ordered W0.5Mo0.5S2, nanosheet, +3.2% uniaxial strain along a shortest lattice vector by DFT (PBEsol) → in-plane transverse strain -0.738 %
FeSb2 (iron antimonide) (Pnnm, orthorhombic), -2.25% biaxial strain in the (010) plane by MACE-MPA-0 (machine-learned potential) → strain energy 13.39 meV/atom, average in-plane stress (tensile positive) -4.916 GPa
SrSi2 (strontium silicide) (P4_132, cubic), +2.25% biaxial strain in the (001) plane, other dimensions held by SevenNet-0 (machine-learned potential) → lowest q = 0 optical phonon frequency ν_opt (minus sign if imaginary) 33.51 cm⁻¹
Mg4 O8 Pb1 Si1 (F-43m, cubic), +3% biaxial strain in the (111) plane by DFT (PBE) → CBM effective mass 0.24 m0
BN, sheet by DFT (LDA) (remark: without LO-TO splitting) → highest-frequency Γ mode without LO–TO splitting 1388 cm⁻¹
Hf1 O4 Si1 (F-43m, cubic) by DFT (r2SCAN) → average volume per atom 22.8 Å³/atom; vs measured: Hf1 O4 Si1 (I41/amd): volume = 10.73 Å³/atom (diffraction)
BaPbTi2O6 (barium lead titanium oxide) (P4/mmm, tetragonal), on the lattice of SrPbTi2O6 by DFT (r2SCAN) → average nearest-neighbor distance 2.119 Å, avg. NN distance at the Ba site (12 neighbors) 2.790 Å
CrTaS4 (chromium tantalum sulfide) (P-6m2, hexagonal) by rev-vdW-DF2 → crystal density 5.642 g/cm^3, average nearest-neighbor distance 2.390 Å, length of lattice vector a 3.192 Å, unit-cell edge length c 12.05 Å, avg. NN distance at the S site (3 neighbors) 2.390 Å
CrSi2-type HfSn2, -1.2% biaxial strain in the (0001) plane by r²SCAN+SOC → electronic density of states near the Fermi level (within about 0.2 eV) 0.383 states/eV per atom, average in-plane stress (tensile positive) -3.026 GPa
Hf1 O8 Si3 (C2, monoclinic), +1.6% uniaxial strain along [001] by DFT (PBE) → computed lowest direct bandgap 5.059 eV
Cd2 P1 Sb1 Sr1 (P3m1, trigonal) by DFT (PBEsol) → computed bandgap 0.00 eV
austenite (Fe) by DFT (r2SCAN) (remark: not the ground state) → electronic density of states near the Fermi level (within about 0.2 eV) 0.812 states/eV per atom, mean Fermi velocity ⟨v_F⟩ 4.355 10⁵ m/s, spin polarization near the Fermi level -68.32 %, largest atomic spin magnetic moment 2.863 μB; vs measured: ordered moment = 0.7 μB (fcc, for Fe, metastable fcc phase)
ordered Hf0.5Zr0.5SiO4 (I-4m2, tetragonal), -4.5% biaxial strain in the (001) plane by GLLB-SC → computed lowest direct bandgap 9.024 eV
WS2 (tungsten sulfide) (P6_3/mmc, hexagonal) by r²SCAN+rVV10 (remark: without LO-TO splitting) → highest-frequency Γ mode without LO–TO splitting 442 cm⁻¹; vs measured: highest zone-centre phonon = 438.3 cm⁻¹ (powder, 300 K, infrared reflectance)
TaMo2CrN4 (tantalum molybdenum chromium nitride) (P3m1, trigonal) by MACE-MPA-0 (machine-learned potential) (remark: without LO-TO splitting) → highest-frequency Γ mode without LO–TO splitting 576 cm⁻¹
KScO2 (R-3m) by DFT (PBEsol) → average volume per atom 13.5 Å³/atom